First-principles data

formula, space group, system, expt., functional, remark, result
intermetallic SmYAu2Bi4, P4mm, -, -, MACE-MPA-0 (machine-learned potential), -, shear modulus (VRH average) 17.44 GPa; polycrystalline Young's modulus (Hill) 47.30 GPa; elastic stiffness coefficient c11 72.06 GPa; elastic stiffness coefficient c12 35.30 GPa; elastic stiffness coefficient c13 49.23 GPa; elastic stiffness coefficient c33 92.84 GPa
rock-salt SnS, Fm-3m, -, "SnS (Pnma): shear modulus = 14.5 GPa (ultrasonic pulse echo), Young's modulus = 39.6 GPa (ultrasonic pulse echo), Poisson's ratio = 0.37 (ultrasonic pulse echo)", LDA, -, shear modulus (VRH average) 36.26 GPa; polycrystalline Young's modulus (Hill) 91.81 GPa; elastic stiffness coefficient c11 169.1 GPa; elastic stiffness coefficient c12 13.58 GPa; elastic stiffness coefficient c44 20.53 GPa; isotropic Poisson ratio (VRH) 0.266
intermetallic Ti2TaRu3, P4/mmm, -, -, PET-OMAD-S (machine-learned potential), -, shear modulus (VRH average) 89.51 GPa; polycrystalline Young's modulus (Hill) 236.3 GPa; elastic stiffness coefficient c11 338.8 GPa; elastic stiffness coefficient c12 131.9 GPa; elastic stiffness coefficient c13 173.3 GPa; elastic stiffness coefficient c33 342.3 GPa
intermetallic RuNiPt2, P4/mmm, -, -, PET-OMat-S (machine-learned potential), -, shear modulus (VRH average) 98.12 GPa; polycrystalline Young's modulus (Hill) 258.9 GPa; elastic stiffness coefficient c11 328.1 GPa; elastic stiffness coefficient c12 204.2 GPa; elastic stiffness coefficient c13 185.9 GPa; elastic stiffness coefficient c33 344.5 GPa
cesium rubidium bromide CsRbBr2, R-3m, -, -, PBE+D3, -, shear modulus (VRH average) 5.53 GPa; polycrystalline Young's modulus (Hill) 14.06 GPa; elastic stiffness coefficient c11 17.05 GPa; elastic stiffness coefficient c12 5.58 GPa; elastic stiffness coefficient c13 8.01 GPa
Al5P3As2, Imm2, -, -, GFN1-xTB (tight binding), -, shear modulus (VRH average) 34.30 GPa; polycrystalline Young's modulus (Hill) 88.24 GPa; isotropic Poisson ratio (VRH) 0.286; Vickers hardness (empirical model) 5.179 GPa; longitudinal sound speed in the polycrystalline material 6.263 km/s; shear sound speed (polycrystalline) 3.426 km/s
LaGa3, Pm-3m, -, -, PET-OMat-S (machine-learned potential), -, shear modulus (VRH average) 28.41 GPa; polycrystalline Young's modulus (Hill) 73.59 GPa; elastic stiffness coefficient c11 89.88 GPa; elastic stiffness coefficient c12 44.91 GPa; elastic stiffness coefficient c44 33.22 GPa; maximum zone-centre vibrational frequency of the computational cell 160.9 cm⁻¹
wurtzite cadmium selenide, P63mc, -, "shear modulus = 15.3 GPa, Young's modulus = 42 GPa, C11 = 74.9 GPa (wurtzite, single crystal, 298 K, adiabatic), C12 = 45.2 GPa (hexagonal, point group 6mm, single crystal), C13 = 39.26 GPa (single crystal, 300 K)", LDA, -, shear modulus (VRH average) 16.07 GPa; polycrystalline Young's modulus (Hill) 43.98 GPa; elastic stiffness coefficient c11 77.98 GPa; elastic stiffness coefficient c12 47.47 GPa; elastic stiffness coefficient c13 40.42 GPa
intermetallic NiAl2, Fm-3m, in the AuAl2 lattice, -, SevenNet-0 (machine-learned potential), -, shear modulus (VRH average) 25.34 GPa; polycrystalline Young's modulus (Hill) 63.41 GPa; elastic stiffness coefficient c11 71.89 GPa; elastic stiffness coefficient c12 27.82 GPa; elastic stiffness coefficient c44 27.81 GPa; isotropic Poisson ratio (VRH) 0.251
zinc-blende beryllium sulfide, -, -, -, PBE, -, shear modulus (VRH average) 66.57 GPa; polycrystalline Young's modulus (Hill) 161.3 GPa; elastic stiffness coefficient c11 157.7 GPa; elastic stiffness coefficient c12 60.91 GPa; elastic stiffness coefficient c44 82.44 GPa
WRuGeSi3, P4mm, -, -, SevenNet-l3i5 (machine-learned potential), -, shear modulus (VRH average) 71.60 GPa; polycrystalline Young's modulus (Hill) 195.0 GPa; elastic stiffness coefficient c11 262.6 GPa; elastic stiffness coefficient c12 210.6 GPa; elastic stiffness coefficient c13 169.1 GPa; elastic stiffness coefficient c33 561.0 GPa
Y2ScBN4, I4/mmm, -, -, SevenNet-l3i5 (machine-learned potential), -, shear modulus (VRH average) 76.89 GPa; polycrystalline Young's modulus (Hill) 195.2 GPa; elastic stiffness coefficient c11 204.2 GPa; elastic stiffness coefficient c12 71.00 GPa; elastic stiffness coefficient c13 112.1 GPa; elastic stiffness coefficient c33 329.9 GPa
cobalt(II) fluoride, P42/mnm, in the MnF2 lattice, "unstrained CoF2 (P42/mnm): Debye temperature = 428 K (from elastic constants); unstrained CoF2 (rutile, P42/mnm): shear modulus = 37.71 GPa (298 K, Hill average from single-crystal elastic constants, ultrasonic pulse), Poisson's ratio = 0.347 (298 K, Hill average from single-crystal elastic constants, ultrasonic pulse), longitudinal speed of sound = 5.44 km/s (polycrystal), transverse speed of sound = 2.922 km/s (298 K, isotropic Hill average from single-crystal elastic constants, resonance)", SevenNet-l3i5 (machine-learned potential), -, shear modulus (VRH average) 19.88 GPa; polycrystalline Young's modulus (Hill) 50.62 GPa; isotropic Poisson ratio (VRH) 0.274; longitudinal sound speed in the polycrystalline material 4.048 km/s; shear sound speed (polycrystalline) 2.260 km/s; Debye temperature derived from elastic moduli 312.4 K
auricupride (Cu3Au), -, -, "C11 = 187 GPa (L1_2, single crystal, 298 K), C12 = 135 GPa (L1_2, single crystal, 298 K), C44 = 66.3 GPa (single crystal); Cu3Au (fcc, Fm-3m): Young's modulus = 114.74 GPa (polycrystal)", EAM (force field), -, shear modulus (VRH average) 24.35 GPa; polycrystalline Young's modulus (Hill) 67.80 GPa; elastic stiffness coefficient c11 116.3 GPa; elastic stiffness coefficient c12 98.69 GPa; elastic stiffness coefficient c44 46.64 GPa; isotropic Poisson ratio (VRH) 0.392
Bi2Sb2S3Te3, R3m, -, -, LDA, -, shear modulus (VRH average) 26.36 GPa; polycrystalline Young's modulus (Hill) 65.94 GPa; isotropic Poisson ratio (VRH) 0.251
scandium aluminum gallium arsenide Sc2AlGaAs4, P4/mmm, -, -, PET-MAD-S 1.6 (machine-learned potential), -, shear modulus (VRH average) 40.91 GPa; polycrystalline Young's modulus (Hill) 105.2 GPa; elastic stiffness coefficient c11 152.6 GPa; elastic stiffness coefficient c12 55.92 GPa; elastic stiffness coefficient c13 42.32 GPa; elastic stiffness coefficient c33 150.4 GPa
platinum palladium nickel silicide PtPd2NiSi4, Pm, -, -, PET-OMat-S (machine-learned potential), -, shear modulus (VRH average) 58.23 GPa; polycrystalline Young's modulus (Hill) 155.0 GPa
Nb2Ir3Co3, P-4m2, -, -, MACE-MPA-0 (machine-learned potential), -, shear modulus (VRH average) 131.1 GPa; polycrystalline Young's modulus (Hill) 341.3 GPa; elastic stiffness coefficient c11 411.8 GPa; elastic stiffness coefficient c12 219.7 GPa; elastic stiffness coefficient c13 222.3 GPa; elastic stiffness coefficient c33 433.9 GPa
CdHgZnTe3, P3m1, -, -, PET-OMat-S (machine-learned potential), -, shear modulus (VRH average) 15.19 GPa; polycrystalline Young's modulus (Hill) 39.92 GPa; elastic stiffness coefficient c11 58.63 GPa; elastic stiffness coefficient c12 24.91 GPa; elastic stiffness coefficient c13 22.06 GPa; elastic stiffness coefficient c33 67.48 GPa
BiSbSeTe2, P2/m, -, -, MACE-MPA-0+D3(BJ) (machine-learned potential), -, shear modulus (VRH average) 17.96 GPa; polycrystalline Young's modulus (Hill) 45.84 GPa; maximum zone-centre vibrational frequency of the computational cell 173.5 cm⁻¹; ΔE vs. P21/m order -1.202 meV/atom
sodium cadmium telluride Na2Cd3Te4, P-43m, -, -, PET-OMat-S (machine-learned potential), -, shear modulus (VRH average) 6.09 GPa; polycrystalline Young's modulus (Hill) 16.94 GPa; elastic stiffness coefficient c11 34.30 GPa; elastic stiffness coefficient c12 21.75 GPa; elastic stiffness coefficient c44 5.97 GPa
intermetallic AgCu2Al, F-43m, -, -, PET-OMat-S (machine-learned potential), -, shear modulus (VRH average) 24.89 GPa; polycrystalline Young's modulus (Hill) 69.70 GPa; elastic stiffness coefficient c11 119.9 GPa; elastic stiffness coefficient c12 114.6 GPa; elastic stiffness coefficient c44 70.84 GPa; isotropic Poisson ratio (VRH) 0.400
titanium tantalum niobium nitride TiTaNb2N4, P3m1, -, -, PET-MAD-S 1.6 (machine-learned potential), -, shear modulus (VRH average) 190.6 GPa; polycrystalline Young's modulus (Hill) 455.4 GPa; elastic stiffness coefficient c11 513.6 GPa; elastic stiffness coefficient c12 159.1 GPa; elastic stiffness coefficient c13 75.15 GPa; elastic stiffness coefficient c33 590.4 GPa
magnesium cadmium zinc sulfide MgCd2ZnS4, P3m1, -, -, PET-OMat-S (machine-learned potential), -, shear modulus (VRH average) 19.78 GPa; polycrystalline Young's modulus (Hill) 53.07 GPa; elastic stiffness coefficient c11 81.56 GPa; elastic stiffness coefficient c12 43.67 GPa; elastic stiffness coefficient c13 38.68 GPa; elastic stiffness coefficient c33 97.30 GPa
cobalt nickel germanide CoNiGe4, R-3m, -, -, PET-OMat-S (machine-learned potential), -, shear modulus (VRH average) 33.07 GPa; polycrystalline Young's modulus (Hill) 91.08 GPa; elastic stiffness coefficient c11 165.5 GPa; elastic stiffness coefficient c12 101.8 GPa; elastic stiffness coefficient c13 103.1 GPa; elastic stiffness coefficient c33 162.1 GPa
intermetallic NbWAl10, P312, -, -, MACE-MPA-0 (machine-learned potential), -, shear modulus (VRH average) 79.34 GPa; polycrystalline Young's modulus (Hill) 200.8 GPa; elastic stiffness coefficient c11 237.9 GPa; elastic stiffness coefficient c12 92.30 GPa; elastic stiffness coefficient c13 85.61 GPa; elastic stiffness coefficient c33 286.5 GPa
Hf3Si3N8, R-3m, -, -, PET-MAD-S 1.6+D3(BJ) (machine-learned potential), -, shear modulus (VRH average) 87.12 GPa; polycrystalline Young's modulus (Hill) 233.3 GPa; elastic stiffness coefficient c11 371.3 GPa; elastic stiffness coefficient c12 193.6 GPa; elastic stiffness coefficient c13 139.6 GPa; elastic stiffness coefficient c33 491.2 GPa
SnGe, F-43m, -, -, PBE, -, shear modulus (VRH average) 28.91 GPa; polycrystalline Young's modulus (Hill) 71.77 GPa; energy relative to the Pmma phase -31.54 meV/atom; isotropic Poisson ratio (VRH) 0.241; Vickers hardness (empirical model) 4.366 GPa; longitudinal sound speed in the polycrystalline material 3.993 km/s
hafnium titanium nitride Hf4TiN5, C2/m, -, -, PET-OMAD-S (machine-learned potential), -, shear modulus (VRH average) 153.6 GPa; polycrystalline Young's modulus (Hill) 379.1 GPa; isotropic Poisson ratio (VRH) 0.234; longitudinal sound speed in the polycrystalline material 5.938 km/s; shear sound speed (polycrystalline) 3.498 km/s; Debye temperature derived from elastic moduli 518.8 K
CdCuO2, R3m, -, -, SevenNet-l3i5 (machine-learned potential), -, shear modulus (VRH average) 14.54 GPa; polycrystalline Young's modulus (Hill) 41.68 GPa; elastic stiffness coefficient c11 132.9 GPa; elastic stiffness coefficient c12 94.98 GPa; elastic stiffness coefficient c13 79.92 GPa; elastic stiffness coefficient c33 157.8 GPa
cesium thallium titanium chloride CsTlTiCl6, P3m1, -, -, PET-MAD-S 1.6 (machine-learned potential), -, shear modulus (VRH average) 6.36 GPa; polycrystalline Young's modulus (Hill) 16.12 GPa; elastic stiffness coefficient c11 30.79 GPa; elastic stiffness coefficient c12 11.44 GPa; elastic stiffness coefficient c13 3.47 GPa; elastic stiffness coefficient c33 15.21 GPa
thallium rubidium hydride TlRbH2, P4/mmm, -, -, PBEsol, doubtful, shear modulus (VRH average) 11.90 GPa; polycrystalline Young's modulus (Hill) 29.92 GPa; elastic stiffness coefficient c11 54.81 GPa; elastic stiffness coefficient c12 3.02 GPa; elastic stiffness coefficient c13 0.44 GPa; elastic stiffness coefficient c33 68.29 GPa